formula, space group, case, method, result, observed
MnCo2Sn, "Fm-3m, #225", "Bi substitutional on Mn (Bi_Mn), sublattice concentration 1/8", PBEsol, "a-axis lattice constant 5.967 Å; ⟨dNN⟩ (dopant site, 8-fold coordination) 2.618 Å; relative change in mean atomic volume 3.436 %", -
Ga4Te2SeS, -, "neutral Ga-site vacancy (V_Ga) (site 7 of 8) in a sheet, 32 atoms per supercell, pure elements as reference", r2SCAN, E_f 2.81 eV, -
CsKTeSe, "P3m1, #156", -, PBEsol, conduction-band effective mass 0.29 m0, -
In5GaP4As2, P3m1, "neutral H interstitial, 36-atom cell, from the pure elements", r2SCAN, E_f 1.32 eV, -
(010)-oriented HoH2O2Cl surface, "P21/m, #11", t_film = 3.6 Å, SevenNet-l3i5 (machine-learned potential), E_surf 0.27 J/m2, -
potassium trifluoroargentate(II) (KAgF3), "Pnma, #62", -, PBEsol, volume per atom 15.8 Å³/atom, "volume 16.09 Å³/atom (293 K, diffraction)"
MgTi2C, R-3m, "neutral Mg-on-Ti antisite, 28-atom cell, from the pure elements", PET-OMat-S (machine-learned potential), E_f 1.86 eV, -
La4Ni3Sb8, "Fmm2, #42", -, BEEF-vdW, average DOS within approximately ±0.4 eV of the Fermi level 0.598 states/eV per atom, -
(10-10)-oriented ErCuAl surface, "P-62m, #189", t_film = 6.0 Å, PBEsol, magnetic moment per atom 0.80 μ_B/atom, -
CeNiB4, I4/mmm, "neutral B vacancy (4-fold site), 24-atom cell", HSE06, average DOS within approximately ±0.4 eV of the Fermi level 0.442 states/eV per atom, -
Cs2MoOF5, -, "film with its surfaces parallel to the (100) planes, thickness ≈ 10 Å, indexed as {110} in the underlying cubic cell, Br substituted for the outermost F", HSE06, CBM depth below vacuum 3.75 eV, -
In3Ga4AlN8, R3m, -, r2SCAN, a-axis lattice constant 3.294 Å; unit cell dimension c 65.28 Å, -
Rb3NbSeTe3, "R3m, #160", -, DD-r²SCANH, computed largest Eg near the Fermi energy 2.520 eV; computed HOMO-LUMO energy gap ΔEHL 2.520 eV, -
TeAsCl, "P63mc, #186", -, LDA, computed minimum direct band gap 1.007 eV, -
(001)-oriented VSn surface, "I4/mmm, #139", t_film = 7.4 Å, PET-MAD-S 1.6 (machine-learned potential), E_surf 0.60 J/m2, -
Ca3TaNb3N8, "R-3m, #166", "neutral Ca-site vacancy (V_Ca), 30 atoms per supercell, pure elements as reference", PBEsol, E_f 3.27 eV, -